First-principles data

According to LAK, SnSi$_{2}$ in Fm-3m, no. 225 has a DOS near E$_{F}$ (about ±0.2 eV) of 0.490 states/eV per atom, an average band velocity magnitude at E$_{F}$ of 12.78 10⁵ m/s and a ΔE (vs. P-3m1 phase) of 844.9 meV atom⁻¹.

At the DFT (PBEsol) level, antimony(III,V) oxide (SbO$_{2}$) in P4$_{2}$/mnm, no. 136 shows a volume of 13.5 Å^3/atom. In the lab, SbO2 (Pna21) shows a volume of 12.90 Å³/atom (diffraction).

According to HSE06+D3(BJ), cuprite (dicopper oxide) (+3% uniaxial deformation along [111], cell otherwise fixed) has a calculated E$_{g}$ (direct) of 1.982 eV. Experimentally, unstrained Cu2O (Pn-3m) has a band gap of 2.1 eV (298 K).

According to DFT (PBEsol), γ-Nb4N3 in I4/mmm (+2% biaxial strain in the (001) plane) has a volume of 12.0 Å^3/atom.